CsCl-type RhZn was studied in LDA, where its V/N equals 12.8 Å³ per atom.

ScAlGaN3 (P3m1) was studied in PBE, where its theoretical lowest direct band-gap energy E_dir equals 2.099 eV.

hexagonal WHfN2 (P-6m2) (on the lattice of WMoN2) was studied in r2SCAN, where its density of states N(E) averaged over approximately E_F ± 0.2 eV equals 0.141 states/eV per atom, its directionally averaged bare plasma frequency equals 2.012 eV, its basal-plane Drude plasma energy ħω_p equals 2.367 eV, its product of resistivity and electron mean free path, averaged over directions equals 42.72 10⁻¹⁶ Ω m², its ρλ perpendicular to the c-axis equals 31.60 10⁻¹⁶ Ω m² and its ρλ along the c-axis equals 144.2 10⁻¹⁶ Ω m².

cubic rubidium iodide (Pm-3m) (on the lattice of CsI) was studied in LDA, where its hole eff. mass (directional harmonic avg.) equals 0.856 m0.

Within PBEsol, tetragonal TaRhAl2 (P4/mmm) (on the lattice of TaRhCo2) is found to have a density of states N(E) averaged over approximately E_F ± 0.2 eV of 0.461 states/eV per atom, a ⟨v_F⟩ of 5.470 10⁵ m/s, a directionally averaged bare plasma frequency of 6.057 eV, a basal-plane Drude plasma energy ħω_p of 6.687 eV, an intraband plasma frequency ω_p (E ∥ c) of 4.541 eV and a product of resistivity and electron mean free path, averaged over directions of 9.582 10⁻¹⁶ Ω m².

Within PBE+D3(BJ), tetragonal ordered Mg0.5Zn0.5O (P4/mmm) (+3% shear strain between [001] and [100]) is found to have a theoretical electronic band gap of 1.67 eV. Experimentally, Mg0.5Zn0.5O (alloy, P63mc) has a band gap of 4.5 eV (film).

trigonal In2AlN3 (P-3m1) was studied in PBEsol, where its Voigt–Reuss–Hill shear modulus equals 117.2 GPa, its isotropic Young's modulus in the Voigt–Reuss–Hill (VRH) scheme equals 294.6 GPa, its second-order elastic constant C11 equals 367.1 GPa, its second-order elastic constant C12 equals 136.2 GPa and its second-order elastic constant C13 equals 96.45 GPa.

Within SevenNet-l3i5 (machine-learned potential), Ti2RuMo (P4/mmm) is found to have a V/N of 15.1 Å³ per atom.

Within r2SCAN, marcasite-type FeSe2 (Pnnm) is found to have a theoretical lowest direct band-gap energy E_dir of 1.233 eV.

hexagonal ReB2 (P63/mmc) (at 8 GPa) was studied in PBEsol, where its ρλ along the c-axis equals 6.038 10⁻¹⁶ Ω m².

alpha-magnesium antimonide was studied in r2SCAN, where its lowest ω_opt(Γ) (< 0 if imaginary) equals 77.37 cm⁻¹.

tetragonal CuAl3 (I4/mmm) was studied in MACE-MPA-0 (machine-learned potential), where its V/N equals 15.1 Å³ per atom.

Within r2SCAN, TaNbMoP3 (P3m1) is found to have a theoretical electronic band gap of 0.00 eV.

Within rVV10, B2 CoAl (Pm-3m) is found to have a theoretical electronic band gap of 0.00 eV. Experimentally, it has a band gap of 0 eV (metallic, no gap).

D022 niobium trialuminide (+1% uniaxial strain along [110]) was studied in PBEsol (remark: doubtful), where its electron-phonon coupling constant λ equals 0.067 and its 300 K electron mean free path equals 42.65 nm.

dolomite CaMgC2O6 (R-3) (at 9 GPa) was studied in PBEsol, where its conduction-band effective mass equals 2.06 m0.